Computed values

We ran r2SCAN on Ca2NiAu3Ga4 in P-4m2 and found that its volume is 19.3 Å³/atom.

When Li2SrSe2 in P-3m1 is calculated with LDA (VWN), the theoretical smallest direct gap is 3.021 eV.

We ran PET-OMat-S (machine-learned potential) on Mg2Ge3 in C2/m (remark: doubtful: it relaxed to a cell whose proportions differ from the given one's by over 8%) and found that its volume is 19.6 Å³/atom.

When InPO4 in P6222 is calculated with r2SCAN, the mean electron mass is 0.50 m_e.

We ran rev-vdW-DF2 on SiSe2 in P-3m1 (-2% uniaxial strain along [11-20]) and found that its volume is 21.4 Å³/atom. In experiments on unstrained SiSe2 (Ibam), the volume is 28.28 Å³/atom (diffraction).

We ran r2SCAN+D3(BJ) on WMo3S6Se2 in Imm2 and found that its mean electron mass is 0.62 m_e.

We ran AM05 on LaAu2SbAs in P4/nmm (remark: doubtful: it includes the strain energy of another functional's geometry) and found that its energy of formation is -0.59 eV/atom.

We ran r2SCAN on LiTaRhTl in F-43m and found that its bulk modulus is 155 GPa.

We ran WC on Ca4BiS2Cl in I4/mmm and found that its elastic Debye temperature is 312.3 K.

We ran r2SCAN on CsPbInCl6 in P312 and found that its mean electron mass is 1.22 m_e.

When AsTe in Fm-3m (strained +2.4% in shear between [001] and [110]) is calculated with r2SCAN, the density of states within about 0.2 eV of the Fermi level is 0.480 states/eV per atom and the mean Fermi velocity is 15.90 10⁵ m/s.

When HfTi7N8O4 in Imm2 is calculated with r2SCAN, the energy of formation is -2.20 eV/atom.

We ran LDA on Y2Pt3PdAl2 in P3m1 (remark: doubtful: it includes the strain energy of another functional's geometry) and found that its energy of formation is -1.12 eV/atom.

We ran r2SCAN on Pb4CdTe5 in C2/m and found that its energy of formation is -0.48 eV/atom.

When Cu2SnO4 in C2/m is calculated with PBEsol, the density of states within about 0.2 eV of the Fermi level is 0.404 states/eV per atom, the spin polarisation near the Fermi level is -97.42 % and the largest spin moment on one atom is 0.579 μB.

We ran MACE-MPA-0 (machine-learned potential) on Mg3Y3PtAuAl in P-6 (remark: without LO-TO splitting) and found that its top optical phonon is 252 cm-1.

When C10H22MnN4O16P4 in P-1 (at 7.5 GPa) is calculated with rev-vdW-DF2+U, the net moment is 0.09 μB/atom.

When CoNiS3 in R-3 is calculated with PBEsol, the lowest optical phonon at the zone centre (negative if imaginary) is 170.8 cm⁻¹.

When C2Cl4N3P in Cmcm is calculated with evGW0@PBEsol, the theoretical smallest direct gap is 6.357 eV.

When GeSeTe in Immm (4.5 GPa) is calculated with rVV10, the lattice constant a is 3.626 Å, the lattice constant b is 7.452 Å, the lattice constant c is 12.28 Å, the density is 5.590 g/cm³ and the mean distance to the nearest neighbour is 2.508 Å. In experiments on GeSeTe (α) at ambient pressure, the density is 5.6 g/cm³.

We ran PBEsol on In2B2NAs3 in Amm2 and found that its energy of formation is 0.20 eV/atom.

We ran r2SCAN on La2Rh2PdGe3 in Amm2 and found that its volume is 20.1 Å³/atom.

We ran r2SCAN on NbV3Mo2Si2 in Pmm2 and found that its longest distance from Mo to its first shell of neighbours is 2.948 Å.

When C6H12N2PdS4 in P-1 (6 GPa) is calculated with PET-OMat-S+D3(BJ) (machine-learned potential), the volume is 8.8 Å³/atom.

When Mn5Ni in Pmmm is calculated with r2SCAN (remark: doubtful: a missing or small moment may come from starting with too little spin, or none), the energy of formation is 0.49 eV/atom.

When NCl in F-43m is calculated with r2SCAN+rVV10, the volume is 16.8 Å³/atom.

When cubic Hf3N4 ((110)-plane biaxial strain: -3%) is calculated with HSE06, the theoretical band gap is 1.91 eV. When unstrained Hf3N4 (I-43d) is measured, the band gap is 2.05 eV (soft X-ray absorption and emission spectroscopy).

We ran r2SCAN on MgCd3Se2Te2 in Cmm2 (remark: doubtful) and found that its extinction coefficient at 589 nm is 0.247.

We ran r2SCAN on CdPbP2 in P-4m2 and found that its reflectance at 589 nm is 32.29 %, its refractive index at 589 nm is 3.090, its extinction coefficient at 589 nm is 1.235, its refractive index at 193 nm is 1.383 and its extinction coefficient at 193 nm is 2.271.

We ran WC on MnRuSi4 in P4/mmm (cell parameters taken from MnFeSi4) and found that its theoretical band gap is 0.00 eV.

We ran PET-OMat-S (machine-learned potential) on ordered Hf0.5Zr0.5Fe2 in F-43m (+2% axial strain in the [001] direction) and found that its volume is 14.3 Å³/atom.

We ran r2SCAN on Ti4PtNiAl6 in Imm2 and found that its lattice constant a is 3.886 Å, its lattice constant b is 3.907 Å, its lattice constant c is 23.79 Å, its density is 5.582 g/cm³ and its mean distance to the nearest neighbour is 2.720 Å.